crystal, symmetry, case, measured, method, remark, result
BaBiO2Cl, Cmcm, -2% biaxial strain in the (001) plane, -, LDA, -, maximum first-shell bond length around oxygen 2.174 Å; relative change in the (001) interplanar spacing 0.941 %
LaInScAlO6, I-4, -, -, GGA-PBEsol, -, electron effective mass 0.47 m_e
PtCd2Zn, P4/mmm, uniaxial strain ε = -2% along [001], -, LDA, doubtful, strain energy E_s 1.539 meV per atom
InGaPAs, R3m, -, -, PET-OMat-S (machine-learned potential), -, lowest ω_opt(Γ) (< 0 if imaginary) 53.63 cm^-1
hafnium oxide, Pca21, uniaxial strain ε = +0.8% along [010], unstrained HfO2 (P21/c): volume = 11.53 Å³/atom (diffraction), GGA-PBEsol, -, atomic volume 10.9 Å³/atom
β-Si3N4, P63/m, -1% uniaxial strain along [0001], -, GGA-PBEsol, -, strain energy E_s 1.686 meV per atom; longitudinal stress in uniaxial tension (+) or compression (−) -5.038 GPa
Ba2VCrO6, P4/mmm, -, -, GGA-PBEsol, -, net magnetic moment μ 0.20 μ_B/atom
GaBNAs, R3m, P = 2 GPa, -, LDA, -, calculated band gap 0.00 eV
fluorite-type silica, Fm-3m, -, -, LAK, doubtful: it includes the strain energy of another functional's geometry, total energy with respect to the P1 structure 1406 meV per atom
Cs2Zn3N2Te, P6/mmm, -, -, LDA, -, atomic volume 27.8 Å³/atom
Tl3NbSe4, I-43m, on the lattice of Tl3VSe4, -, HSEsol, -, calculated direct band gap 2.661 eV
Ge2PBr, -, "isolated sheet, in-plane ε_xx = ε_yy = -2%", -, optB88-vdW, -, CBM depth below vacuum 4.41 eV